Calculated properties

| Compound | Space group | Functional | Result | expt. |
|---|---|---|---|---|
| KMnO2 | I-42d, No. 122 | r2SCAN+rVV10 | volume 14 Å³/atom | - |
| La3AuSb2Te3 | Pmmn | DFT (r2SCAN) | volume 31 Å³/atom | - |
| Cs2NaCeF6 | Fm-3m, No. 225 | DFT (r2SCAN) | bulk modulus 36 GPa | - |
| CuHgSeBr | Pmma, No. 51 | HSE06+D3 | formation energy -0.4 eV/atom | - |
| CsLiAu2S2 | Cmme, No. 67 | r2SCAN+rVV10 | density 6.82 g/cm³; energy above competing phases 87 meV/atom; cohesive energy 3.47 eV/atom | - |
| Mg3B2N4 | Ibam, No. 72 | DD-r2SCANH | excess of the least direct gap over the band gap by DD-r2SCANH 0.10 eV | - |
| skutterudite CeFe4As12 | - | DFT (r2SCAN) | net magnetic moment 0.0 μB/atom | - |
| LiNb2Te4 | P-3m1 | r2SCAN+D4 | net magnetic moment 0.0 μB/atom | - |
| Li4Pt2PbSi | I-42d, No. 122 | DFT (r2SCAN) | volume 15 Å³/atom | - |
| NaAgZr2F11 | P-1 | DFT-PBE | formation energy -3.1 eV/atom | - |
| Cs2NiAs2 | I4/mmm, No. 139 | DFT (r2SCAN) | formation energy -0.4 eV/atom | - |
| LiNiFeV2O8 | P-1, No. 2 | r2SCAN+U | volume 11 Å³/atom | - |
| MnAuSb | F-43m, No. 216 | DFT (r2SCAN) | volume 22 Å³/atom | volume 21.58 Å³/atom (diffraction) |
| Tl5Te2Cl | I4/mcm, No. 140 | hybrid DFT (HSE06) | calculated band gap 0.5 eV | - |
| PbBiO2Cl | Cmmm, No. 65 | r2SCAN+rVV10 | formation energy -1.5 eV/atom | - |
| YIn3Cl6 | P21, No. 4 | r2SCAN+rVV10 | calculated least direct gap 3.14 eV | - |